DFT results

1. ReWS3Se (P3m1): HSE06+D3(BJ) elastic stiffness coefficient c33 83.96 GPa, elastic stiffness coefficient c44 28.88 GPa, Poisson's ratio (Voigt–Reuss–Hill average) 0.217
2. FeSi (Pm-3m), -1% biaxial strain in the (111) plane: DFT-HSE06 (remark: without LO-TO splitting) highest Γ-point phonon frequency 352 1/cm [experimental value: unstrained FeSi (cubic B20, P213): highest zone-centre phonon = 454 cm⁻¹ (single crystal, 4 K, far-infrared reflectivity)]
3. MgZn₂SSe₂ (#119): PBEsol+D3 electron effective mass m* 0.14 mₑ
4. V3InO6 (R3): MACE-MPA-0 (machine-learned potential) cell volume per atom 11.2 Å^3/atom
5. Zn₅Si (#189): DFT-r2SCAN c-axis resistivity–mean free path product 6.991 10⁻¹⁶ Ω m²
6. Ca2Ta2O7 (C2/m): r2SCAN+D3(BJ) cell volume per atom 15.9 Å^3/atom [experimental value: Ca2Ta2O7 (Fd-3m): volume = 12.67 Å³/atom (diffraction)]
7. Ni₃Ag₂Bi (#187): DFT-r2SCAN mass density 9.901 g/cm³, average nearest-neighbor distance 2.572 Å, cell parameter a 5.149 Å, c-axis lattice parameter 4.389 Å, Ag-site bond length averaged over the 6 nearest neighbours 2.604 Å
8. In₂Ga₂P₃As (#35): r2SCAN+rVV10 cell volume per atom 23.3 Å^3/atom
9. Cd₃Hg₂Se₅ (#160), keeping the Cd₃Hg₂S₅ lattice: DFT-r2SCAN average nearest-neighbor distance 2.551 Å, Se-site bond length averaged over the 4 nearest neighbours 2.554 Å
10. NaBrCl₂ (#194): DFT-PBEsol (remark: doubtful) hole effective mass (harmonic mean over directions) 2.145 mₑ
11. SrCa₂S₃ (#164): DFT-PBEsol hole effective mass (harmonic mean over directions) 0.477 mₑ, G_Hill 38.79 GPa, Young's modulus (Voigt–Reuss–Hill average) 95.31 GPa, elastic stiffness coefficient c11 106.8 GPa, elastic stiffness coefficient c12 30.28 GPa
12. Ge3SSe5 (P3m1): rVV10 mass density 5.117 g/cm³, average nearest-neighbor distance 2.598 Å, cell parameter a 3.651 Å, c-axis lattice parameter 18.12 Å, Ge-site bond length averaged over the 6 nearest neighbours 2.603 Å
13. Ta₃Nb₅Au₂ (#38): DFT-HSE06 cell volume per atom 17.7 Å^3/atom
14. RuRh₂Pt (#139): MACE-MPA-0 (machine-learned potential) lowest q = 0 optical phonon frequency ν_opt (minus sign if imaginary) 138.3 1/cm
15. Cu₂AlGaTe₄ (#82): r2SCAN+D3(BJ) calculated energy gap 1.00 eV [experimental value: Cu2AlGaTe4 (alloy, I-42d): band gap = 1.65 eV (film, optical absorption)]
16. MoBiAs (C2/m): DFT-r2SCAN cell volume per atom 23.3 Å^3/atom
17. Ti₄AuAsO₂ (#187): DFT (LDA) DOS near EF (about ±0.2 eV) 0.442 states/eV per atom
18. Sc₂S (#186): DFT-PBEsol cell volume per atom 20.0 Å^3/atom
19. K2PI5 (I4mm): r2SCAN+D3(BJ) cell volume per atom 42.0 Å^3/atom
20. VIr (#221): HSEsol cell volume per atom 13.8 Å^3/atom [experimental value: VIr (P4/mmm): volume = 13.79 Å³/atom (diffraction)]
21. Ba₂Sr₂CaO₅ (#8): DFT-HSE06 (remark: doubtful) hole effective mass (harmonic mean over directions) 0.932 mₑ
22. AgCu (#221): DFT-PBEsol heat of formation 0.12 eV atom⁻¹
23. Ba₂Zn₂SiAl (#187), keeping the Ba₂Zn₂SiSn lattice: DFT-r2SCAN c-axis resistivity–mean free path product 313.7 10⁻¹⁶ Ω m²
24. CaInO6I (P312): GAM compression modulus 87 GPa